{"formula": "antifluorite dimagnesium plumbide", "case": "at the r²SCAN equilibrium geometry", "xc": "G0W0 and the Wannier-Mott model, for the lowest exciton, which may be dark or indirect", "remark": "estimated for the indirect exciton, with the direct one at 0.72 eV, and with the binding by the Wannier–Mott model", "calculated optical bandgap [eV]": 0.42}
{"formula": "rock-salt barium monotelluride", "sg": "Fm-3m, cubic", "case": "structure from r2SCAN with the rVV10 vdW correction", "xc": "HISS", "calculated minimum direct band gap [eV]": 2.95}
{"formula": "orthorhombic Cs2MgGe3Se8", "sg": "P212121, orthorhombic", "xc": "DFT (LDA)", "mean atomic volume [A^3/atom]": 28, "experiment": "volume = 30.95 Å³/atom (293 K, diffraction)"}
{"formula": "wurtzite GaN", "sg": "P63mc", "xc": "revPBE+D3", "lattice constant a [Å]": 3.192, "length of lattice vector c [Å]": 5.203, "experiment": "a = 3.189, c = 5.186 Å (wurtzite, 298 K)"}
{"formula": "C15 LuRh2", "sg": "Fd-3m, cubic", "xc": "DFT-PBEsol", "lattice constant a [Å]": 7.374, "experiment": "a = 7.404 Å (C15)"}
{"formula": "L21 Ni2TiGa", "xc": "AM05", "ΔHf [eV/atom]": -0.6, "experiment": "formation enthalpy = -170 kJ/mol (298 K, direct reaction calorimetry)"}
{"formula": "hexagonal Mo5Ge3", "sg": "P63/mcm, hexagonal", "xc": "r2SCAN-L", "ΔHf [eV/atom]": 0.0}
{"formula": "Eu", "sg": "Im-3m", "xc": "r2SCANh", "bulk elastic modulus [GPa]": 14, "experiment": "Eu (bcc, Im-3m): bulk modulus = 8.3 GPa (300 K)"}